rev-vdW-DF2 run on monoclinic HfTiSSe3 [C2/m, #12] finished: density of states N(E) averaged over approximately E_F ± 0.4 eV = 0.251 states/eV per atom
LDA run on monoclinic CuClBr [Cm, #8], 2D form, 1 layer finished: density of states N(E) averaged over approximately E_F ± 0.2 eV = 0.952 states/eV per atom
PBEsol run on NaBiSSe [Pmn21], (100) surface, 4.2 Å film (remark: doubtful: it includes the strain energy of another functional's geometry) finished: surface formation energy = 0.32 J m-2
PBEsol run on Na4TlCl4Br [R-3m], (11-20) surface, 4.1 Å film finished: calculated E_g^dir = 4.210 eV
PBEsol run on LiMgPdSn-type VFeCoAl finished: density of states N(E) averaged over approximately E_F ± 0.4 eV = 0.879 states/eV per atom, spin polarization near the Fermi level = 41.53 %, largest local spin magnetic moment μ_spin = 0.607 Bohr magnetons
LAK run on CuAu-ordered Al0.5In0.5As [P-4m2, #115] finished: mixing enthalpy with respect to F-43m InAs and F-43m AlAs = 22.34 meV/atom
PBEsol run on trigonal ordered Mg0.25Zn0.75O(11-20) [P3m1, #156], 8.1 Å film finished: calculated VBM–CBM gap = 1.68 eV; vs lab value: Mg0.25Zn0.75O (alloy, P63mc): band gap = 3.83 eV (film, optical absorption)
LAK run on rutile RuO2 finished: density of states N(E) averaged over approximately E_F ± 0.4 eV = 0.553 states/eV per atom
HSE06@PBE run on orthorhombic Sn2GeSi3N8 [Imm2, #44], neutral silicon antisite on the tin site, 28-atom cell finished: calculated largest gap near E_F = 2.726 eV, calculated highest occupied to lowest unoccupied eigenvalue gap = 2.726 eV
PW91 run on CsCl-type RuSi(110), 6.2 Å film finished: E_vac − E_F = 4.74 eV
PBE run on GeSiO4 [Cmmm], (010) surface, 12.3 Å film (remark: doubtful: it includes the strain energy of another functional's geometry) finished: surface formation energy = 0.88 J m-2
PET-OMat-S (machine-learned potential) run on orthorhombic HfMoP2 [Imm2, #44] finished: volume = 16.2 Å3/atom